When CaZn3Fe8O16 (space group C2) is calculated with r2SCAN+U, the calculated minimum vertical gap between the valence and conduction bands is 2.28 eV.

We ran r2SCAN meta-GGA on γ-Ge3N4 (space group Fd-3m) and found that its calculated minimum vertical gap between the valence and conduction bands is 2.71 eV.

When Cr2MoO6 (space group Pbcn) is calculated with HSE06 hybrid DFT, the calculated minimum vertical gap between the valence and conduction bands is 1.54 eV.

We ran HSE06 hybrid DFT on TiGeMoO6 (space group P-1) and found that its calculated minimum vertical gap between the valence and conduction bands is 1.55 eV and its crystallographic density Dx is 5.71 g/cc.

We ran r2SCAN meta-GGA on BaBi2SnS6 (space group P21/m) and found that its calculated minimum vertical gap between the valence and conduction bands is 0.68 eV.

When B2TeS2 (space group Cmcm) is calculated with r2SCAN+rVV10, the calculated minimum vertical gap between the valence and conduction bands is 2.11 eV.

When BaMg3O4 (space group Aem2) is calculated with r2SCAN meta-GGA, the calculated minimum vertical gap between the valence and conduction bands is 2.60 eV.

When YZn2MoO6 (space group P21/c) is calculated with r2SCAN meta-GGA, the calculated minimum vertical gap between the valence and conduction bands is 1.21 eV.

We ran r2SCAN+U+rVV10 on Mn2VO(PO4)2 (space group I4cm) and found that its calculated minimum vertical gap between the valence and conduction bands is 2.76 eV.

We ran r2SCAN meta-GGA on Ca5VP4 (space group P3m1) and found that its calculated minimum vertical gap between the valence and conduction bands is 0.99 eV.

In the lab, Al2SiO5 (Pnma) shows a band gap of 9.1 eV (single crystal, XPS valence edge plus core-level electron energy loss onset). We ran r2SCAN meta-GGA on Al2SiO5 (space group Imm2) and found that its calculated minimum vertical gap between the valence and conduction bands is 5.70 eV.

When InSnGeN3 (space group P63) (spin-paired calculation) is calculated with r2SCAN+rVV10, the calculated minimum vertical gap between the valence and conduction bands is 2.13 eV.